Computed values

formula & space group & method & volume per atom [Å³ per atom] & lab value \\
\hline
LaCl3 & Pm-3m & DFT-PBE & 23 & - \\
Ca1 H6 Y2 & I4/mmm & DFT (r2SCAN) & 12 & - \\
SrCd2TeO6 & P-1 & r²SCAN+rVV10 & 13 & - \\
K1 Sb1 Zn1 & P6_3/mmc & DFT (r2SCAN) & 31 & volume = 31.24 Å³/atom (diffraction) \\
Lu2Os3Ir & P63/mmc & DFT (r2SCAN) & 17 & - \\
I1 P1 Zn2 & I-42d & HSEsol & 25 & - \\
double perovskite Ca2MgWO6 & - & hybrid DFT (HSE06) & 12 & volume = 11.60 Å³/atom (293 K, diffraction) \\
As2 O3 & C2 & r²SCAN+D4 & 18 & As2 O3 (P21/c): volume = 15.41 Å³/atom (diffraction) \\
KAuF4 & P4/mcc & DFT (r2SCAN) & 18 & KAuF4 (I4/mcm): volume = 17.01 Å³/atom (diffraction) \\
CrMn3P4 & Pm & DFT (r2SCAN) & 14 & - \\
RbOH·2H2O & Pmc2_1 & r²SCAN+rVV10 & 10 & - \\
Cl11 Cs2 Li5 Zn2 & R3 & DFT (r2SCAN) & 27 & - \\
As1 P2 Sc4 & R-3m & DFT (r2SCAN) & 21 & - \\
As1 Cs1 F6 & F-43m & hybrid DFT (HSE06) & 25 & - \\
Ba1 Ni1 O2 & Cmcm & DFT-PBE & 16 & volume = 15.58 Å³/atom (diffraction) \\
Se2 Ta1 & Pnnm & DFT-PBE & 21 & Se2 Ta1 (P63/mmc): volume = 21.67 Å³/atom (diffraction) \\
Eu1 In1 Rh1 & Pnma & DFT (r2SCAN) & 23 & - \\
Th2Bi & I4/mmm & r²SCAN+rVV10 & 32 & - \\
RbNdTe2 & R-3m & DFT-PBE & 40 & volume = 38.70 Å³/atom (diffraction) \\
CoGaAl2 & P42/mnm & DFT-PBE & 15 & - \\
Mn1 Re3 Ru1 & C2/m & DFT (r2SCAN) & 14 & - \\
F6 Lu1 Ti1 & Fm-3m & DFT (r2SCAN) & 17 & - \\
Cs1 S2 Y1 & R-3m & r²SCAN+rVV10 & 29 & - \\
B2 Li1 O6 Sb1 & P6_3/m & DFT-PBEsol & 10 & - \\
Al1 O9 P3 & R-3 & r²SCAN+rVV10 & 17 & Al1 O9 P3 (P21/c): volume = 13.98 Å³/atom (296 K, diffraction) \\
F1 Fr1 I1 & R-3m & r²SCAN+rVV10 & 42 & - \\
sphene (CaTiSiO5) & C2/c & r²SCAN+U & 12 & volume = 11.49 Å³/atom (diffraction) \\
FeNiB & Ima2 & DFT (r2SCAN) & 9 & - \\
Ba1 I1 In1 O6 & P312 & DFT-PBE & 17 & - \\
Cl3 Sb1 & I-43m & DFT (r2SCAN) & 49 & - \\
Au1 Cs1 Sb1 & C2/m & DFT (r2SCAN) & 36 & - \\
ilmenite AgSbO3 & R-3 & r²SCAN+U & 14 & AgSbO3 (Fd-3m): volume = 13.44 Å³/atom (298 K, diffraction) \\